Computed values

## cubic perovskite strontium titanate, (001)-plane biaxial strain: +4.5%
DFT-HSE06 results
theoretical E_g^dir: 3.422 eV
experiment: unstrained SrTiO3 (cubic perovskite, Pm-3m): smallest direct gap 3.77 eV (single crystal, 300 K, spectroscopic ellipsometry)

## Hg2AsI (space group #156)
DFT-PBEsol results
lattice parameter a: 4.173 Å
unit-cell parameter c: 7.698 Å
mass density: 8.626 g/cm3
mean nearest-neighbour distance: 2.796 Å

## KLaV2O6 (space group #123)
DFT-r2SCAN results
remark: doubtful: it includes the strain energy of another functional's geometry
enthalpy of formation: -2.93 eV atom⁻¹

## Ti4CN3 (space group C2/m), -2% biaxial strain in the (010) plane
DFT-PBE results
lattice parameter a: 9.819 Å
length of lattice vector b: 3.051 Å
unit-cell parameter c: 5.121 Å
mass density: 5.396 g/cm3
mean nearest-neighbour distance: 2.088 Å
minimum distance from Ti to its nearest neighbors: 2.083 Å

## Zn2CdPbO4 (space group #99)
r2SCAN+rVV10 results
remark: doubtful: the gap is so narrow that the bands may be crossed or inverted
theoretical E_g^dir: 1.088 eV

## CoPt4Ni3 (space group #99)
PET-OMat-S (machine-learned potential) results
bulk modulus B: 203 GPa

## Heusler MnCo2Si (space group #225), 5 GPa
DFT-PBE results
average volume per atom: 11.0 Å3/atom
experiment: MnCo2Si (Fm-3m) at ambient pressure: volume 11.09 Å³/atom (diffraction)

## MgZn6O7 (space group R3m)
DFT-PBEsol results
enthalpy of formation: -1.66 eV atom⁻¹

## In4TeSe2S (space group P3m1)
SevenNet-l3i5+D3(BJ) (machine-learned potential) results
arithmetic mean of the Voigt and Reuss shear moduli: 10.62 GPa
Young's modulus E in the Hill approximation: 28.37 GPa
C11: 54.73 GPa
C12: 27.85 GPa
C13: 16.30 GPa
C33: 37.94 GPa

## 2H-SnS2 (space group P-3m1), -3.6% uniaxial strain along [1-100]
PBE+D3 results
average volume per atom: 23.0 Å3/atom

## V2Ni (space group #225), 12 GPa
DFT-r2SCAN results
electronic density of states near the Fermi level (within about 0.2 eV): 1.661 states/eV per atom
average electron speed at the Fermi level: 2.564 10⁵ m/s

## WNbMo2 (space group #225)
DFT-PBE results
theoretical VBM–CBM gap: 0.00 eV